DFT results

ordered Pb₂ZnSe₁.₅Te₁.₅ in C2/m was studied in HSE, where its calculated smallest direct gap equals 1.215 eV.
monoclinic InNbO₄ (+0.5% strain applied along the [010] axis) was studied in HSE, where its calculated band gap equals 4.81 eV.
Within GGA-PBEsol, MgTe in P6₃/mmc (at 4 GPa) is found to have a volume of 28.7 Å³/atom. Experimentally, MgTe (P63mc) at ambient pressure has a volume of 32.42 Å³/atom (diffraction).
UCuP₂ in I4/mmm (+3% isotropic strain within the (001) plane) was studied in HSE, where its net moment equals 0.51 μB/atom. In the lab, unstrained UCuP2 (I4/mmm) shows a saturation moment per atom of 0.245 μB (single crystal, magnetisation).
Y4Hf2As5P in Cm (+1.2% uniaxial strain along [010]) was studied in MACE-MPA-0 (machine-learned potential), where its energy relative to the unstrained cell equals 1.288 meV/atom and its uniaxial stress, positive in tension equals 1.529 GPa.
Within r²SCAN, SnTe in I4₁md is found to have a volume of 33.1 Å³/atom. As measured, SnTe (Fm-3m) has a volume of 31.55 Å³/atom (diffraction).
Zr₄Pt₇Ge₆ in Im3̄m was studied in PET-OMAD-S (machine-learned potential), where its lowest optical phonon at the zone centre (negative if imaginary) equals -42.35 cm⁻¹.
CrNi5 in P4/mmm was studied in GGA-PBEsol, where its calculated band gap equals 0.00 eV.
Within r²SCAN, ScSH in P-6m2 is found to have a volume of 12.5 Å³/atom.
Within HSE06+D3, HgInTeI in P3m1 (+0.8% isotropic strain within the (0001) plane) is found to have a volume of 37.7 Å³/atom.
Within LDA, Y2PdMn3Ga4 in P-4m2 (remark: doubtful: it includes the strain energy of another functional's geometry) is found to have an energy of formation of -0.18 eV/atom.
YPt₂B₂C in I4/mmm (-1% strain applied along the [001] axis) was studied in r²SCAN, where its density of states within about 0.2 eV of the Fermi level equals 0.332 states/eV per atom, its energy relative to the unstrained cell equals 1.319 meV/atom and its uniaxial stress, positive in tension equals -3.225 GPa.